Calculated properties

Calculations on substitutional Ag on the Pb site (Ag_Pb) (next to 1 S and 5 Se) in tetragonal ordered PbSe0.5S0.5 (P4/nmm, tetragonal) (1 of 16 replaced) with DFT-HSE06 (remark: doubtful) yield a substitution energy E_sub of 1.46 eV.

Calculations on a wolframite-type ScNbO4(110) slab (3.7 Å thick film) with DFT-PBEsol yield a calculated energy band gap of 3.32 eV. Experiment gives ScNbO4 (P2/c) an optical gap of 4.8 eV (from a fit with excitons, not a Tauc plot, at room temperature, by diffuse reflectance, on a powder).

Calculations on a tetragonal calcium aluminum oxide Ca3Al2O6(101) slab (I4/mmm, tetragonal) (7.2 Å thick film) with vdW-DF3-opt1 (remark: doubtful: it includes the strain energy of another functional's geometry) yield an E_surf of 1.13 J/m².

Calculations on a neutral S-on-As antisite (S_As) in monoclinic ordered La3AsSe0.5S1.5 (C2/m, monoclinic) (36-atom cell, chemical potentials of the pure elements) with DFT-PBEsol yield a formation enthalpy of -1.27 eV.

With DFT-PBEsol, we obtain for a neutral Pd-on-Cu antisite in Ca2Pd2Cu (Immm) (30-atom cell) a mean density of states in a window of roughly ±0.4 eV centred on EF of 0.376 states/eV per atom.

Calculations on substitutional Ru on the Ag site (Ru_Ag) in delafossite AgInO2 (1 of 7 replaced) with PBEsol+DMFT yield a max. long-lived d moment (PM state) of 3.023 μB and a maximum equal-time d-shell moment of 3.148 μB.

With DFT-r2SCAN, we obtain for orthorhombic intermetallic NbTa4Mo4 (Imm2, orthorhombic) a calculated energy band gap of 0.00 eV.

Calculations on monoclinic strontium silver zirconium sulfide Sr2Ag2ZrS5 (C2/m, monoclinic) with DFT-PBEsol yield a shear modulus (VRH average) of 30.98 GPa, a VRH Young's modulus of 81.10 GPa, a Poisson's ratio (Voigt–Reuss–Hill average) of 0.309, a speed of sound (longitudinal, polycrystalline) of 4.768 km s⁻¹ and a vt (polycrystal) of 2.506 km s⁻¹.

With r²SCAN+rVV10, we obtain for a neutral Ni vacancy in MgPt2Ni (P4/mmm) (32-atom cell) (remark: doubtful) a total spin moment ms of the cell of 8.183 μB.

Calculations on a monoclinic intermetallic Ba4Sr2Ca3(100) slab (C2/m, monoclinic) (9.4 Å thick film) with r²SCAN+SOC yield a WF of 2.28 eV.

Calculations on the (001) surface of Ca3Co4Ga2 (C2/m) (7.7 Å film) with DFT-r2SCAN yield a magnetization M of 0.68 μB per atom.

With DFT-PBEsol, we obtain for orthorhombic intermetallic Fe2Ni3Pt4 (Fmm2, orthorhombic) a mean density of states in a window of roughly ±0.4 eV centred on EF of 0.986 states/eV per atom, a spin polarization P close to the Fermi level of -27.53 %, a largest atomic spin magnetic moment of 2.925 μB and an energy of mixing ΔE_mix (reference states: Fe5Pt4 and Ni5Pt4, both in space group I4/mmm) of -67.23 meV/atom.

With SevenNet-0+D3(BJ) (machine-learned potential), we obtain for substitutional Cu on the Sn site (Cu_Sn) in chalcopyrite ZnSnP2 (1 of 8 replaced) a substitution energy E_sub of 2.12 eV.

Calculations on the neutral H vacancy (V_H) in triclinic HSbS2 (P-1, triclinic) (simulation box of 32 atoms) with DFT (LDA) (remark: doubtful: the moment doesn't fit the electron count, so bands are partly filled on this k-mesh) yield a total spin moment ms of the cell of 0.874 μB and a largest atomic spin magnetic moment of 0.120 μB.

With DFT-HSE06, we obtain for substitutional Zn on the Ga site (Zn_Ga) in hexagonal zirconium gallium nitride Zr3GaN2 (P63/mmc, hexagonal) (1 of 6 replaced) a mean density of states in a window of roughly ±0.4 eV centred on EF of 0.387 states/eV per atom.

With mBEEF, we obtain for Zr substituting for Sb (6-fold site) in Sb4Te3 (R-3m) (1 in 16) (remark: doubtful: it includes the strain energy of another functional's geometry) a substitution energy E_sub of -1.71 eV.

With DFT-r2SCAN, we obtain for substitutional Zn on the Si site (Zn_Si) in monoclinic vanadium silicide V3Si (C2, monoclinic) (1 of 8 replaced) a mean density of states in a window of roughly ±0.4 eV centred on EF of 0.889 states/eV per atom.

With OFR2, we obtain for monoclinic Sc6ON4 (C2/m, monoclinic) a mean density of states in a window of roughly ±0.4 eV centred on EF of 0.276 states/eV per atom and an energy of mixing ΔE_mix (reference states: Sc6N5 and Sc6O5, both in space group C2/m) of -38.29 meV/atom.

Calculations on Zr3TiN4 (I4/mmm) with WC yield a mean density of states in a window of roughly ±0.4 eV centred on EF of 0.399 states/eV per atom.

Calculations on substitutional C on the N site (C_N) (site 1 of 2) in monoclinic yttrium zirconium nitride Y5ZrN6 (C2/m, monoclinic) (1 of 18 replaced) with DFT-PBEsol yield a mean density of states in a window of roughly ±0.4 eV centred on EF of 0.105 states/eV per atom.

With PET-MAD-S 1.6 (machine-learned potential), we obtain for Hf substituting for Ti (site 1 of 2) in NbTi3O8 (C2/m) (1 in 12) a substitution energy E_sub of -1.03 eV.

With SCAN, we obtain for tetragonal zirconium selenide ZrSe (P4/nmm, tetragonal) a mean density of states in a window of roughly ±0.4 eV centred on EF of 0.562 states/eV per atom.

With DFT-r2SCAN, we obtain for orthorhombic SnGe6Se2S3Te2 (Imm2, orthorhombic) a volume of 24.6 Å3/atom.

Calculations on TaSi2C3 (Cmc21) with DFT-PBEsol yield a Debye temperature ΘD from the average sound velocity of 576.7 K.

With DFT-r2SCAN, we obtain for the (11-20) surface of CdInSbS (R3m) (8.8 Å film) an ionization potential (IP) of 5.34 eV.

Calculations on an orthorhombic sodium thallium iodide Na4TlI5(100) slab (Immm, orthorhombic) (9.1 Å thick film) with WC yield an ionization potential (IP) of 4.94 eV.

Calculations on the (001) surface of Ba2In2O5 (C2/m) (11.9 Å film) with DFT-PBEsol yield an ionization potential (IP) of 4.87 eV.

Calculations on substitutional As on the Sb site (As_Sb) in tetragonal silver copper antimonide AgCuSb (P4/nmm, tetragonal) (1 of 8 replaced) with r²SCAN+SOC yield a mean density of states in a window of roughly ±0.4 eV centred on EF of 0.308 states/eV per atom.

Calculations on triclinic zinc hafnium tin oxide Zn4HfSn3O12 (P-1, triclinic) with DFT-r2SCAN yield a formation energy from the elements of -2.03 eV/atom.

Calculations on Ga substituting for Al in Rh3CuAl2 (P4/mmm) (1 in 8) with DFT-r2SCAN yield a lattice parameter along the a axis of 2.970 Å, a c lattice constant of 8.877 Å, an average of the 14 shortest interatomic distances from the doping site of 2.742 Å and a relative change in mean atomic volume of 0.186 %.

With r²SCAN+SOC, we obtain for substitutional Au on the Pd site (Au_Pd) (site 3 of 4) in tetragonal titanium palladium germanide Ti2Pd9Ge (P4/mmm, tetragonal) (1 of 36 replaced) (remark: doubtful: it includes the strain energy of another functional's geometry) a substitution energy E_sub of 0.31 eV.

Calculations on orthorhombic cobalt boride CoB (Cmcm, orthorhombic) with optPBE-vdW yield a volume of 7.9 Å3/atom. As measured, CoB (Pnma) has a volume of 7.86 Å³/atom (diffraction).